formula  symmetry  case  theory  V/N [Å³/atom]  measured
Rh4Pt3Ir  R-3m  -  MACE-MPA-0 (machine-learned potential)  14.7  -
Cd5In2S8  I-4m2  -  DFT (PBEsol)  25.0  -
Pb4SSe2Te  R3m  -  SevenNet-0 (machine-learned potential)  30.6  -
ScIn2BiTe6  Cm  -  r²SCAN+D3(BJ)  32.4  -
CuAgIn2S2Se2  P1  -  r2SCAN meta-GGA  24.5  -
Fe2Pt5Ni  I4/mmm  -  DFT (PBEsol)  13.8  -
Sn2HfS4Se2  P-3m1  -  PET-OMat-S+D3(BJ) (machine-learned potential)  23.4  -
Pd7In  I4/mmm  +2% uniaxial strain along [100]  DFT (PBEsol)  15.1  -
WMoGe2Si2  Amm2  -  r²SCAN+SOC  14.2  -
CoIr2Zr  C2/m  -  r2SCAN meta-GGA  14.6  -
rock-salt CaTe  Fm-3m  -  OFR2  31.3  volume = 31.93 Å³/atom (diffraction)
MnFe2Co3  P4/mmm  -1.2% biaxial strain in the (110) plane  MEAM (force field)  11.4  -